How well do first-principles methods describe C9H4Cl6O4 (P21)?

### Volume
| source | value | notes |
|---|---|---|
| r2SCAN+rVV10 | 14.47 Å³/atom | calculated |
| experiment | 15.02 Å³/atom | 173 K, diffraction |